| Formula | Space group | System | Theory | Remark | Result | observed |
|---|---|---|---|---|---|---|
| monoclinic Eu2O6S | C2/c, no. 15 | - | optB88-vdW | - | Eu spin magnetic moment m_s 6.05 μ_B; O spin magnetic moment m_s 0.25 μ_B | - |
| zinc-blende CdSe | F-43m, no. 216 | - | RPBE | - | bulk modulus K 39 GPa | CdSe (P63mc): bulk modulus 53 GPa |
| tetragonal O4SiZr | I4_1/amd, no. 141 | - | PBE | - | high-frequency relative permittivity 4.17 | electronic permittivity 3.84 (zircon, above 10^12 Hz) |
| galena (PbS) | Fm-3m | - | revPBE | of the electrons alone, at long wavelengths | n 3.82; optical birefringence 0.000 | refractive index 3.91 |
| alpha-BeO | - | geometry: r2SCAN | mBJ | - | calculated minimum direct band gap 9.70 eV | band gap 10.6 eV (wurtzite) |
| ilmenite NiTiO3 | R-3 | on the r2SCAN+U structure | G0W0@HSE06 | - | calculated minimum direct band gap 4.94 eV | - |
| Heusler AlHfNi2 | Fm-3m, no. 225 | - | OFR2 | - | Ni spin magnetic moment m_s 0.00 μ_B | - |
| σ-AlTa2 | P4_2/mnm, no. 136 | - | PBE | - | V/N 17 Å3/atom | - |